DFT results

Formula; Space group; measured; Method; Mean atomic volume [Å^3/atom]
InSn; I-4m2; -; PET-OMAD-S (machine-learned potential); 26.3
GaScS3; P3m1, #156; -; PBE+D3(BJ); 21.0
CdZn2S3; Cmc2_1, #36; -; Stillinger-Weber (force field); 21.3
normal spinel magnesium indium oxide; -; -; PBEsol+D3(BJ); 12.6
La2AsN; P4/mmm; -; PBE; 24.7
Ge4Si3C; R3m, #160; -; PBEsol; 18.8
HfZrNiP; P21/m; -; PBE; 16.6
hafnium titanate (HfTiO4); Pnc2, #30; -; vdW-DF-cx; 11.2
InScYN3; Imm2, #44; -; PBE; 13.1
Sn4Si3GeO16; Immm, #71; -; r2SCAN+rVV10; 10.0
AlGaNAs; P3m1, #156; -; r2SCAN; 16.1
Si8GeC5Sn2; P3m1, #156; -; PBE; 15.4
Ga5Al3Te2Se2S4; P1, #1; -; PBE; 27.3
HgZn3S4; P-43m, #215; -; MACE-MPA-0 (machine-learned potential); 21.8
face-centered cubic aluminum; -; volume 16.60 Å³/atom (diffraction); r2SCAN; 15.8
SnHf2S6; P-1, #2; -; r2SCAN+D3(BJ); 22.6
TaZrC2; R-3m, #166; -; SevenNet-0 (machine-learned potential); 12.1
MgZnO2; R3m; -; PBE; 12.3
Zn3MgO4; P3m1, #156; -; PBEsol; 11.9
lithium hydride (LiH); Fm-3m, #225; volume 8.16 Å³/atom (diffraction); PBEsol; 7.9
D03 triiron aluminide; -; -; PBEsol; 11.3
orthorhombic Ni3Ta; -; volume 12.22 Å³/atom (diffraction); PBEsol; 11.9
Pd2GeSi; Pmc2_1, #26; -; PET-OMAD-S (machine-learned potential); 15.2
NbAg3TeS3; R3m, #160; -; LDA; 25.5